Within HSE06, orthorhombic Mn3Se2S4 [Pbca] is found to have a largest atomic moment of 4.43 μB, a magnetisation of 0.00 T and a lead of parallel spins over the best other order of -63 meV per magnetic atom.
orthorhombic Mn2Pd3 [Cmcm] was studied in r2SCAN, where its largest atomic moment equals 4.13 μB, its magnetisation equals 0.00 T, its size of the spin polarisation at Fermi level equals 0.00 % and its lead of parallel spins over the best other order equals -163 meV per magnetic atom. Experiment gives Mn2Pd3 (phase not stated) an ordered moment of 4.1 μB (for Mn, neutron diffraction).
tetragonal Fe3B [I-4] was studied in r2SCAN, where its largest atomic moment equals 2.65 μB, its magnetisation equals 2.15 T, its size of the spin polarisation at Fermi level equals 33 % and its lead of parallel spins over the best other order equals 127 meV per magnetic atom. Measurements on it find a saturation magnetisation of 1.61 T (tetragonal, 298 K).
Within r2SCAN, orthorhombic Sr2Fe4GeP3 [Amm2] is found to have a largest atomic moment of 2.47 μB, a magnetisation of 0.00 T, a size of the spin polarisation at Fermi level of 0.00 % and a lead of parallel spins over the best other order of -133 meV per magnetic atom.
tetragonal CoRh [P4/mmm] was studied in r2SCAN, where its largest atomic moment equals 2.25 μB, its magnetisation equals 1.39 T, its size of the spin polarisation at Fermi level equals 54 % and its lead of parallel spins over the best other order equals 87 meV per magnetic atom.
cubic CuGaCr4Se8 [F-43m] was studied in r2SCAN (remark: the magnetic order is undecided), where its largest atomic moment equals 2.91 μB, its magnetisation equals 0.48 T, its size of the spin polarisation at Fermi level equals 41 % and its lead of parallel spins over the best other order equals 3 meV per magnetic atom.
orthorhombic LiLa4NiO8 [Cmmm] was studied in HSE06, where its largest atomic moment equals 0.83 μB, its magnetisation equals 0.00 T and its lead of parallel spins over the best other order equals -1 meV per magnetic atom.
Within r2SCAN+U, monoclinic Mn2O(PO4) [C2/c] is found to have a largest atomic moment of 4.22 μB, a magnetisation of 0.00 T and a lead of parallel spins over the best other order of -32 meV per magnetic atom.
Within r2SCAN+U, cryolite-type Na3CuF6 (remark: the magnetic order is undecided) is found to have a largest atomic moment of 1.23 μB, a magnetisation of 0.20 T and a lead of parallel spins over the best other order of 0.0 meV per magnetic atom.
Within r2SCAN, tetragonal WFe14Al [P4/mmm] is found to have a largest atomic moment of 2.84 μB, a magnetisation of 2.07 T, a size of the spin polarisation at Fermi level of 31 % and a lead of parallel spins over the best other order of 92 meV per magnetic atom.
Within r2SCAN, rhombohedral NdFe12B6 [R-3m] (remark: 4f moments left out) is found to have a largest atomic moment of 2.59 μB, a magnetisation of 1.49 T, a size of the spin polarisation at Fermi level of 30 % and a lead of parallel spins over the best other order of 100 meV per magnetic atom. Experimentally, it has a saturation magnetisation of 1.01 T (SrNi12B6 type, metastable, 4.2 K).
trigonal TiTa2Fe8Al [P3m1] was studied in r2SCAN, where its largest atomic moment equals 3.00 μB, its magnetisation equals 1.17 T, its size of the spin polarisation at Fermi level equals 7 % and its lead of parallel spins over the best other order equals 35 meV per magnetic atom.
Within r2SCAN, tetragonal Pr2Mn3CoGe4 [P-4m2] (remark: 4f moments left out) is found to have a largest atomic moment of 3.74 μB, a magnetisation of 0.28 T, a size of the spin polarisation at Fermi level of 1 % and a lead of parallel spins over the best other order of -85 meV per magnetic atom.
rhombohedral TiVO3 [R-3] was studied in HSE06, where its largest atomic moment equals 2.09 μB, its magnetisation equals 0.00 T and its lead of parallel spins over the best other order equals -231 meV per magnetic atom.
Within r2SCAN+U, orthorhombic Ba4FeNbO8 [Cmmm] is found to have a largest atomic moment of 4.00 μB, a magnetisation of 0.00 T and a lead of parallel spins over the best other order of -14 meV per magnetic atom.
Within r2SCAN+U+rVV10, monoclinic Pr2CuFeO6 [P21/c] (remark: 4f moments left out) is found to have a largest atomic moment of 3.76 μB, a magnetisation of 0.30 T and a lead of parallel spins over the best other order of -218 meV per magnetic atom.
tetragonal FeTiSbO6 [P42nm] was studied in r2SCAN+U, where its largest atomic moment equals 4.04 μB, its magnetisation equals 0.00 T and its lead of parallel spins over the best other order equals -10 meV per magnetic atom.
Ag2ZnMnO4 [P2/m] was studied in r2SCAN+U, where its largest atomic moment equals 2.71 μB, its magnetisation equals 0.00 T and its lead of parallel spins over the best other order equals -3 meV per magnetic atom.
Within r2SCAN, CrVO4-type iron vanadate is found to have a largest atomic moment of 3.86 μB, a magnetisation of 0.00 T and a lead of parallel spins over the best other order of -46 meV per magnetic atom. In the lab, FeVO4 (P-1) shows an ordered moment of 4.51 μB (for Fe, the largest of three sites, along the ellipse's major axis, at 2 K, by neutron diffraction).
Within r2SCAN, rhombohedral Fe8Al3 [R-3m] is found to have a largest atomic moment of 2.66 μB, a magnetisation of 1.70 T, a size of the spin polarisation at Fermi level of 52 % and a lead of parallel spins over the best other order of 40 meV per magnetic atom.
monoclinic NiRh2Se4 [C2/m] was studied in r2SCAN, where its largest atomic moment equals 1.07 μB, its magnetisation equals 0.00 T, its size of the spin polarisation at Fermi level equals 0.00 % and its lead of parallel spins over the best other order equals -51 meV per magnetic atom.
tetragonal Ca3Mn2O7 was studied in r2SCAN, where its largest atomic moment equals 2.36 μB, its magnetisation equals 0.00 T and its lead of parallel spins over the best other order equals -89 meV per magnetic atom.
cubic Laves phase LaRu2 was studied in r2SCAN (remark: the magnetic order is undecided), where its largest atomic moment equals 0.58 μB, its magnetisation equals 0.00 T, its size of the spin polarisation at Fermi level equals 0.00 % and its lead of parallel spins over the best other order equals -1 meV per magnetic atom.
CuAuF5 [P-1] was studied in r2SCAN+U, where its largest atomic moment equals 0.80 μB, its magnetisation equals 0.00 T and its lead of parallel spins over the best other order equals -50 meV per magnetic atom.
cubic YZrFe4 [F-43m] was studied in r2SCAN, where its largest atomic moment equals 2.56 μB, its magnetisation equals 0.86 T and its size of the spin polarisation at Fermi level equals 16 %.
orthorhombic LiFeGeO4 [Imma] was studied in r2SCAN+U, where its largest atomic moment equals 4.00 μB, its magnetisation equals 0.00 T and its lead of parallel spins over the best other order equals -12 meV per magnetic atom.
tetragonal Eu2Pd3AuGa4 [P4mm] was studied in r2SCAN (remark: the magnetic order is undecided), where its largest atomic moment equals 6.82 μB, its magnetisation equals 0.00 T, its size of the spin polarisation at Fermi level equals 0.00 % and its lead of parallel spins over the best other order equals -2 meV per magnetic atom.
rhombohedral La2CoSi [R3m] was studied in r2SCAN, where its largest atomic moment equals 0.80 μB, its magnetisation equals 0.00 T, its size of the spin polarisation at Fermi level equals 0.00 % and its lead of parallel spins over the best other order equals -6 meV per magnetic atom.
Within r2SCAN, tetragonal ZrMn4Ni15 [P4/mmm] (remark: the magnetic order is undecided) is found to have a largest atomic moment of 3.61 μB, a magnetisation of 1.12 T, a size of the spin polarisation at Fermi level of 38 % and a lead of parallel spins over the best other order of 2 meV per magnetic atom.
Within r2SCAN, Mn2ZnGa [P4/mmm] is found to have a largest atomic moment of 3.65 μB, a magnetisation of 0.00 T, a size of the spin polarisation at Fermi level of 0.00 % and a lead of parallel spins over the best other order of -55 meV per magnetic atom.
hexagonal Y2Fe2Cl [P63/mmc] was studied in r2SCAN (remark: the magnetic order is undecided), where its largest atomic moment equals 1.58 μB, its magnetisation equals 0.21 T, its size of the spin polarisation at Fermi level equals 6 % and its lead of parallel spins over the best other order equals 1 meV per magnetic atom.
orthorhombic Y2CrSbO7 [Imma] was studied in HSE06 (remark: the magnetic order is undecided), where its largest atomic moment equals 2.49 μB, its magnetisation equals 0.27 T and its lead of parallel spins over the best other order equals 0.0 meV per magnetic atom. Measurements on Y2CrSbO7 (pyrochlore, Cr/Sb disordered, Fd-3m) find a saturation moment per atom of 0.2355 μB (powder, in a saturating field, SQUID magnetometry).